- Na2UF8 [I4/mmm], +3.6% biaxial strain in the (001) plane: r²SCAN+D3(BJ)+SOC strain energy per atom 4.642 meV/atom, average in-plane normal stress (+ tensile, − compressive) 1.350 GPa
- ZrTa2C3 [Immm]: GGA-PBEsol calculated energy gap 0.00 eV
- Au4Ga3Bi3 [P3m1], +0.5% biaxial strain in the (0001) plane: MACE-MPA-0 (machine-learned potential) strain energy per atom 0.153 meV/atom, average in-plane normal stress (+ tensile, − compressive) 0.212 GPa
- PtNi2In4 [R-3m], +3% uniaxial strain along [0001], other dimensions held: mBEEF N(E) within ~0.2 eV of EF 0.527 states/eV per atom
- Sr2SiS4 [Ama2]: r²SCAN ΔHf -1.81 eV atom⁻¹
- MgMoN2 [R-3m]: SevenNet-0 (machine-learned potential) K0 320 GPa
- CaNb2O6 [C2/m]: MACE-MPA-0 (machine-learned potential) lowest optical-branch frequency at the BZ center (negative for an imaginary mode) 123.8 cm-1
- Sr3CoZnO6 [R-3c], spins ferromagnetic: r²SCAN N(E) within ~0.4 eV of EF 0.266 states/eV per atom, spin polarization ratio near the Fermi energy -95.23 %, largest single-site spin moment (m_max) 0.759 μ_B
- NbTaCu2Al4 [C2]: MACE-MPA-0 (machine-learned potential) (remark: without LO-TO splitting) ω_max(Γ) 363 cm-1
- Sn5Pb4Si3 [P3m1], +1.5% biaxial strain in the (11-20) plane: GGA-PBEsol N(E) within ~0.4 eV of EF 0.271 states/eV per atom, strain energy per atom 3.492 meV/atom, average in-plane normal stress (+ tensile, − compressive) 1.178 GPa
- tetragonal CHN [I4mm]: HSE06+D3 cell length c 4.251 Å, ρ_calc 1.079 g/cm3, mean nearest-neighbour distance 1.105 Å; vs observed: a = 4.63, c = 4.34 Å (phase I (tetragonal, high-temperature), diffraction)
- AuNi4In [Cmmm]: r²SCAN+rVV10 N(E) within ~0.2 eV of EF 1.205 states/eV per atom
- Hf5Fe4Ge [P4/mmm]: r²SCAN (remark: doubtful: a missing or small moment may come from starting with too little spin, or none) N(E) within ~0.2 eV of EF 0.376 states/eV per atom
- Lu2Co2O3Se2 [I4/mmm]: PBEsol+DMFT (remark: not the ground state) largest lasting magnetic moment of any d shell in the paramagnetic regime 2.764 μ_B, largest instantaneous d-shell magnetic moment 2.812 μ_B
- Mg2SiO4 [I4/mmm]: B3LYP calculated energy gap 5.81 eV; vs observed: Mg2SiO4 (forsterite, Pnma): band gap 7.8 eV
- D019 MoIr3: rVV10 N(E) within ~0.2 eV of EF 0.608 states/eV per atom
- YCo [Cmcm]: LDA calculated energy gap 0.00 eV
- Y2ScGaN4 [Cmmm]: GGA-PBEsol (remark: without LO-TO splitting) ω_max(Γ) 640 cm-1
- Gd2Ag2In [P4/mbm], on the lattice of Gd2Ni2In: GGA-PBEsol magnetization M 2.88 μ_B/atom
- Sn [Pm-3m]: SevenNet-0 (machine-learned potential) volume 29.5 Å³/atom; vs observed: Sn (I41/amd): volume 27.06 Å³/atom (298 K, diffraction)
- MnAl2HfO6 [R3]: r²SCAN (remark: not the ground state) GH 98.60 GPa, E_VRH 252.4 GPa, C11 388.2 GPa, C12 179.8 GPa, C13 95.84 GPa, C33 261.6 GPa
- CrOsCo4Al2 [R-3m]: AM05 magnetization M 0.94 μ_B/atom
- TiSe3 [Cmcm], on the lattice of TiS3: rev-vdW-DF2 N(E) within ~0.2 eV of EF 0.280 states/eV per atom
- BaPd2Ga [R-3m], -1% biaxial strain in the (0001) plane: TASK N(E) within ~0.2 eV of EF 0.419 states/eV per atom, average vF 5.917 10⁵ m/s
- NaTbO2 [R-3m]: GGA-PBEsol largest single-site spin moment (m_max) 5.798 μ_B
- Mg2CuInSe4 [I-4], at 6 GPa: HSE06 calculated smallest direct gap 2.276 eV, hole effective mass (harmonic mean over directions) 0.461 m_0
- L1₂-ordered Pt3Ag: BLYP (remark: doubtful) N(E) within ~0.2 eV of EF 1.036 states/eV per atom
- NiPd2CuSn4 [C2/m], -1.2% uniaxial strain along [001]: GGA-PBEsol volume 18.6 Å³/atom
- Li2LaRuO6 [Fm-3m]: MACE-MPA-0 (machine-learned potential) ΔHf -1.65 eV atom⁻¹
- ZrSe3 [Cmcm], -1% biaxial strain in the (010) plane: HSE06+D3(BJ) calculated energy gap 0.91 eV; vs observed: unstrained ZrSe3 (P21/m): band gap 1.1 eV (single crystal, 295 K, optical absorption)
- CrRuFeGa [F-43m], on the lattice of CrRuFeAl: GGA-PBEsol N(E) within ~0.2 eV of EF 0.886 states/eV per atom, average vF 1.500 10⁵ m/s, spin polarization ratio near the Fermi energy 90.37 %, largest single-site spin moment (m_max) 1.215 μ_B
- Sn3Si5C6Ge2 [P3m1], -0.8% biaxial strain in the (0001) plane: TM N(E) within ~0.4 eV of EF 0.154 states/eV per atom